formula; space group; case; theory; remark; result; experimental value
C1 Cr1 N1 Ti1; No. 47; -; PBE; -; magnetization M 0.00 μ_B/atom; -
CoRhAsBi; P3m1; -; PET-OMat-S (machine-learned potential); -; "C44 48.54 GPa; Poisson's ratio (Voigt–Reuss–Hill average) 0.382; longitudinal sound speed in the polycrystalline material 3.965 km s⁻¹; S-wave velocity of the polycrystalline material 1.736 km s⁻¹; Debye temperature ΘD from the average sound velocity 223.6 K"; -
norsethite BaMgC2O6; No. 166; +2.25% equibiaxial strain in (10-10); PBE; -; average volume per atom 13.0 Å³/atom; unstrained BaMgC2O6 (R-3m): volume = 12.21 Å³/atom (diffraction)
C1 Hf1 Se1 Zr1; No. 160; -; PBEsol; doubtful: the smearing may have much effect on the result; density of states at the Fermi energy 0.271 states/eV per atom; -
Hg2 Mg2 S3 Se1; No. 156; -; PET-OMat-S (machine-learned potential); -; frequency of the lowest Γ-point optical mode (negative values denote imaginary frequencies) 16.03 cm-1; -
Ba3 Bi1 Ca3 Ga1 O2; No. 115; -; r2SCAN; -; formation energy from the elements -1.54 eV atom⁻¹; -
Pt3SSe5; P3m1; +3% biaxial strain in the (0001) plane, other dimensions held; PBE+D3(BJ); -; "N(E) within ~0.2 eV of EF 0.231 states/eV per atom; strain-induced change in total energy 24.94 meV per atom; half-trace of the in-plane stress tensor (compression negative) 6.763 GPa"; -
CsCl-type RbI; No. 221; -; PBE; -; average volume per atom 45.4 Å³/atom; RbI (Fm-3m): volume = 49.47 Å³/atom (diffraction)
Ge1 Ni4 Si3; No. 6; -2.25% equibiaxial strain in (010); RPBE; -; N(E) within ~0.2 eV of EF 0.266 states/eV per atom; -
Ca1 Ir1 O4 Sr1; No. 107; -; MACE-MPA-0 (machine-learned potential); without LO-TO splitting; highest phonon wavenumber at q = 0 (without LO–TO splitting) 722 cm-1; -
Ru; Fm-3m; -; PBEsol; -; average volume per atom 13.4 Å³/atom; Ru (P63/mmc): volume = 13.57 Å³/atom (diffraction)
Bi2 Ge1 Sb2 Te7; No. 156; +1.5% equibiaxial strain in (0001); rev-vdW-DF2; doubtful: the gap is so narrow that the bands may be inverted; conduction-band effective mass 0.12 m₀; -
TiSiO4; F-43m; -0.75% biaxial strain in the (001) plane; LAK; -; "strain-induced change in total energy 0.786 meV per atom; half-trace of the in-plane stress tensor (compression negative) -0.683 GPa"; -
scheelite-type CaMoO4; I41/a; -1.5% biaxial strain in the (001) plane; HSE06@PBE; -; theoretical E_gap 5.27 eV; unstrained CaMoO4 (I41/a): band gap = 3.87 eV (powder, optical band gap)
Ge2 Te5 V2; No. 164; P-3m1 ordered phase, 43% dissimilar pairs; PBEsol; doubtful; "N(E) within ~0.4 eV of EF 0.672 states/eV per atom; DOS spin polarization near EF 85.68 %"; -
TaNbO5; P21/m; +1.6% biaxial strain in the (001) plane, other dimensions held; PBE; -; "mean nearest-neighbour distance 1.890 Å; smallest first-neighbour distance of niobium 1.783 Å; maximum first-shell Nb–neighbour separation r_max 2.230 Å"; -
Ti3VSi8; Amm2; -; r2SCAN; -; theoretical E_gap 0.00 eV; -
Mn1 O2 Zn1; No. 156; +3% equibiaxial strain in (0001); PBEsol; -; "N(E) within ~0.2 eV of EF 0.121 states/eV per atom; DOS spin polarization near EF 78.60 %; maximum local spin moment 4.352 Bohr magnetons; strain-induced change in total energy 10.04 meV per atom; half-trace of the in-plane stress tensor (compression negative) 4.317 GPa"; -
Mo1 S4 W1; No. 187; -3% equibiaxial strain in (0001); GFN1-xTB (tight binding); doubtful: it relaxed to a cell whose proportions differ from the given one's by over 8%; "strain-induced change in total energy 22.04 meV per atom; half-trace of the in-plane stress tensor (compression negative) -7.164 GPa"; -
Ga1 In1 N2; No. 26; +0.75% strain applied along the [010] axis; PBEsol; -; frequency of the lowest Γ-point optical mode (negative values denote imaginary frequencies) 87.42 cm-1; -
HfTi2VO8; Cmmm; -; SCAN; doubtful: it includes the strain energy of another functional's geometry; formation energy from the elements -3.28 eV atom⁻¹; -
CaSrRu2O6; Fm-3m; -; MACE-MPA-0 (machine-learned potential); -; incompressibility 173 GPa; -
CuBiH4; Cmmm; at 1 GPa; PBE+D3(BJ); -; "maximum first-shell H–neighbour separation r_max 2.140 Å; relative volume change -1.889 %"; -
Al1 Bi2 Ga1; No. 156; -; MACE-MPA-0 (machine-learned potential); without LO-TO splitting; highest phonon wavenumber at q = 0 (without LO–TO splitting) 242 cm-1; -